DFT results

At the PBE level, the lead tin selenide Pb6SnSe7 (space group R-3, No. 148) (remark: without LO-TO splitting) shows a maximum zone-center phonon frequency (no LO-TO splitting) of 128 cm⁻¹. According to PET-MAD-S 1.6 (machine-learned potential), V2N (space group I41/amd) (remark: without LO-TO splitting) has a maximum zone-center phonon frequency (no LO-TO splitting) of 724 cm⁻¹. According to GFN1-xTB (tight binding), 3C-SiC ((111)-plane biaxial strain: +1%, cell clamped out of plane) (remark: without LO-TO splitting) has a maximum zone-center phonon frequency (no LO-TO splitting) of 674 cm⁻¹. When unstrained SiC (3C (zinc blende), F-43m) is measured, the highest zone-centre phonon is 797.5 cm⁻¹ (292 K, FTIR reflectance). According to SCAN, trigonal Te (remark: without LO-TO splitting) has a maximum zone-center phonon frequency (no LO-TO splitting) of 131 cm⁻¹. When it is measured, the highest zone-centre phonon is 140 cm⁻¹ (trigonal, 300 K, Raman scattering). At the PET-MAD-S 1.6 (machine-learned potential) level, the yttrium indium gallium nitride Y2In3GaN6 (space group Cm, No. 8) (remark: without LO-TO splitting) shows a maximum zone-center phonon frequency (no LO-TO splitting) of 619 cm⁻¹. At the MACE-MPA-0 (machine-learned potential) level, LiMoSO (space group R3m, No. 160) (remark: without LO-TO splitting) shows a maximum zone-center phonon frequency (no LO-TO splitting) of 376 cm⁻¹. According to SevenNet-l3i5 (machine-learned potential), HfVNi2 intermetallic (space group P4/mmm, No. 123) (remark: without LO-TO splitting) has a maximum zone-center phonon frequency (no LO-TO splitting) of 312 cm⁻¹. According to r²SCAN, cubic Laves phase Au2Pb (biaxial ε∥ = +1.6%, (001) plane) (remark: doubtful: the k-mesh, or the interpolation on it, may be too coarse; without LO-TO splitting) has a maximum zone-center phonon frequency (no LO-TO splitting) of 168 cm⁻¹. According to PBE, the scandium indium gallium nitride ScInGa2N4 (space group Pm, No. 6) (uniaxially strained by +1.5% along [100]) (remark: without LO-TO splitting) has a maximum zone-center phonon frequency (no LO-TO splitting) of 626 cm⁻¹. According to PET-OMAD-S (machine-learned potential), InBN2 (space group Cm, No. 8) (remark: without LO-TO splitting) has a maximum zone-center phonon frequency (no LO-TO splitting) of 1046 cm⁻¹. At the PBEsol level, B2 CoAl (space group Pm-3m) (remark: without LO-TO splitting) shows a maximum zone-center phonon frequency (no LO-TO splitting) of 341 cm⁻¹. At the PET-OMAD-S (machine-learned potential) level, HgPbSTe (space group R3m, No. 160) (in the unit cell of CdPbSTe) (remark: without LO-TO splitting) shows a maximum zone-center phonon frequency (no LO-TO splitting) of 173 cm⁻¹.